Calculations on ordered Mg0.5Hg0.5Te (space group P-4m2) ((001) biaxial strain, ε_∥ = +1%, ε_⊥ = 0) with PET-OMat-S+D3(BJ) (machine-learned potential) yield a lowest optical phonon at the zone centre (negative if imaginary) of 29.05 cm⁻¹. With PBEsol+SOC, we obtain for Ba3Ti2Se6 (space group I4/mmm) (at the lattice parameters of Ba3Ti2S6) a density of states within about 0.4 eV of the Fermi level of 0.568 states/eV per atom. Calculations on LaAu2AgZn2 (space group P-3m1) (on the lattice of SrAu2AgZn2) with rSCAN yield a density of states within about 0.2 eV of the Fermi level of 0.585 states/eV per atom. With mTASK, we obtain for CdPb3Se3Te (space group R3m) a hole mass (harmonic mean over directions) of 0.712 m_e. With r2SCAN, we obtain for CsRb2BiF6 (space group R3) a volume of 23 Å³/atom. With LDA (VWN), we obtain for Ti6N (space group P-31m) a density of states within about 0.2 eV of the Fermi level of 0.930 states/eV per atom. Calculations on ordered Mn2FeGe0.5Si0.5 (space group P-4m2) (under an applied pressure of 4 GPa) with r2SCAN (remark: doubtful) yield a lowest optical phonon at the zone centre (negative if imaginary) of 137.7 cm⁻¹. With PBEsol, we obtain for ordered SrPdAuSi0.5Ge1.5 (space group C2) a longitudinal speed of sound in a polycrystal of 3.956 km/s, a transverse speed of sound in a polycrystal of 2.010 km/s and an elastic Debye temperature of 248.0 K. Calculations on PtPd6Ag (space group Fm-3m) with LDA yield a density of states within about 0.2 eV of the Fermi level of 1.542 states/eV per atom. Calculations on RbScO2 (space group P63/mmc) with PET-OMAD-S (machine-learned potential) yield a volume of 14 Å³/atom. Measurements on it find a volume of 14.63 Å³/atom (diffraction). With GW (G0W0 from PBE), we obtain for AlN (space group F-43m) (+1% biaxial strain in the (001) plane) a computed smallest direct gap of 5.499 eV. When AlN (F-43m) is measured, the smallest direct gap is 5.93 eV (film, spectroscopic ellipsometry). With r2SCAN+rVV10, we obtain for HgCd3Se3Te (space group P3m1) a volume of 30 Å³/atom. Calculations on W2IrNi (space group Pmm2) with LDA yield a lowest optical phonon at the zone centre (negative if imaginary) of 95.09 cm⁻¹. Calculations on L12 TiCo3 (space group Pm-3m) ((110) biaxial strain, ε_∥ = +2.4%, ε_⊥ = 0) with PET-OMat-S (machine-learned potential) yield a lowest optical phonon at the zone centre (negative if imaginary) of 150.9 cm⁻¹. With GFN1-xTB (tight binding), we obtain for B4P3Sb (space group Amm2) (under uniaxial strain of +1.5% in the [001] direction, other dimensions fixed) an energy relative to the unstrained cell of 2.440 meV/atom and a uniaxial stress, positive in tension of 3.955 GPa. With PBEsol, we obtain for MgY3N (space group Pm-3m) (+3% biaxial strain in the (001) plane, other dimensions held) (remark: doubtful: the average over energy may be far from the value at the Fermi level itself, and can even change the other way) a density of states within about 0.2 eV of the Fermi level of 1.076 states/eV per atom. Calculations on MnCo2AuN (space group P4/mmm) with r2SCAN yield a lowest optical phonon at the zone centre (negative if imaginary) of 138.0 cm⁻¹. With HSE06, we obtain for Zn2Sn (space group Fm-3m) a density of states within about 0.2 eV of the Fermi level of 0.210 states/eV per atom, a mean Fermi velocity of 12.35 10⁵ m/s, a shear modulus (Hill average) of 9.15 GPa, a Young's modulus (Hill average) of 25.95 GPa, an elastic constant C11 of 58.65 GPa and an elastic constant C12 of 49.45 GPa. Calculations on α-V2O5 (sheared by +2.25% between the [010] and [100] axes) with r2SCAN yield a lowest optical phonon at the zone centre (negative if imaginary) of 66.67 cm⁻¹, a mean electronic relative permittivity of 5.011 and a long-wavelength refractive index (mean over directions) of 2.238. Experimentally, unstrained V2O5 (Pmmn) has an electronic permittivity of 4 and a refractive index of 2.42. With HLE16, we obtain for CsGaAsH (space group P3m1) a mean electronic relative permittivity of 6.556 and a long-wavelength refractive index (mean over directions) of 2.560. Calculations on Sr2AlTaO6 (space group Fm-3m) (on the lattice of Ba2AlTaO6) with r2SCAN yield a static dielectric constant of 38. In experiments on unstrained Sr2AlTaO6 (Fm-3m), the static permittivity is 12. With PBEsol, we obtain for NaMgRhH6 (space group F-43m) a formation energy of -0.4 eV/atom. Calculations on ZrNi6Si4 (space group P-6m2) with PET-OMat-S (machine-learned potential) yield a bulk modulus of 183 GPa. Calculations on Sr2BiSbO6 (space group R-3) with HSE06 yield a lowest optical phonon at the zone centre (negative if imaginary) of 72.28 cm⁻¹. Calculations on Ca2SbAu (space group I4/mmm) with PBEsol yield a volume of 25 Å³/atom. Calculations on ZrAuZn2 (space group P4/mmm) with PBEsol yield a density of states within about 0.2 eV of the Fermi level of 0.770 states/eV per atom, a mean Fermi velocity of 4.544 10⁵ m/s, a shear modulus (Hill average) of 41.16 GPa, a Young's modulus (Hill average) of 111.1 GPa, an elastic constant C11 of 158.0 GPa and an elastic constant C12 of 124.9 GPa. With LDA, we obtain for Ca4Co (space group Pm-3m) a density of states within about 0.2 eV of the Fermi level of 0.822 states/eV per atom. Calculations on CrSiTe3 (space group R-3) (uniaxial strain ε = +1.6% along [1-100]) with r2SCAN+rVV10 yield a largest spin moment on one atom of 3.324 μB. In the lab, unstrained CrSiTe3 (layered rhombohedral, R-3) shows an ordered moment of 2.86 μB (single crystal, for Cr, 2 K, dc magnetization). Calculations on Ga2AlTe3 (space group C2/m) (uniaxial strain ε = -2.4% along [010]) with rVV10 (remark: without LO-TO splitting) yield a highest zone-center phonon frequency of 359 cm-1. With MACE-MPA-0 (machine-learned potential), we obtain for LuAlSi2O7 (space group C2) a volume of 11 Å³/atom. Calculations on Na3TeF (space group Pm-3m) ((001)-plane biaxial strain: -1.6%) with HSE06 yield a computed smallest direct gap of 3.481 eV, an energy relative to the unstrained cell of 2.365 meV/atom and a mean in-plane stress, positive in tension of -1.188 GPa. With LDA, we obtain for BiPSe3 (space group R3m) (under an applied pressure of 3 GPa) a lowest optical phonon at the zone centre (negative if imaginary) of 67.76 cm⁻¹.